Computed values

| crystal | space group | system | measured | method | remark | result |
|---|---|---|---|---|---|---|
| Pt3 S3 Se2 Te1 | Cm | Se_{S}⁰ center (site 1 of 3), 27-atom supercell, referenced to the pure elements | - | PET-OMat-S (machine-learned potential) | doubtful: it includes the strain energy of another functional's geometry | formation energy 0.00 eV |
| GaAlAs2 | P3m1 | (11-20) surface, 10.0 Å film | - | GGA-PBEsol | - | surface energy 0.67 J/m2 |
| Se1 Te3 Ti1 W1 | - | two-dimensional (2D) nanosheet | - | LDA | - | calculated band gap 0.00 eV |
| Ba6 Ge1 I4 Si1 (010) | Fdd2 | t_film = 7.1 Å | - | PW91 | - | ionization energy 2.00 eV |
| A15 Mo₃Ga | - | V_{Ga}⁰ center, 32-atom host supercell, Ga-rich regime | - | GGA-PBEsol | - | formation energy 3.67 eV |
| Al3 As4 Ga1 (11-20) | P-3m1 | t_film = 3.7 Å | - | r²SCAN | - | work function 5.75 eV |
| B1 Ga1 P2 (11-20) | R3m | t_film = 5.2 Å | - | LDA | - | calculated smallest direct gap 0.823 eV |
| monoclinic rubidium tantalate | - | - | volume 16.53 Å³/atom (diffraction) | GGA-PBEsol | - | volume 16.5 Å³/atom |
| silicon carbide (SiC) | I4/mmm | B_{C} center, (001)-oriented, in-plane biaxial strain of +2%, 1 of 16 sites doped | - | PET-MAD-S 1.6 (machine-learned potential) | - | substitution energy 0.90 eV |
| Li1 Ni1 O1 S1 (11-20) | R3m | t_film = 9.1 Å | - | GGA-PBEsol | - | density of states within about 0.2 eV of the Fermi level 0.422 states/eV per atom |
| Al6 La1 Y1 | P-6m2 | - | - | r²SCAN | - | volume 21.0 Å³/atom |
| O4 Ta1 V1 (100) | Cmmm | t_film = 6.6 Å | - | GGA-PBEsol | - | net magnetic moment 0.29 μB/atom |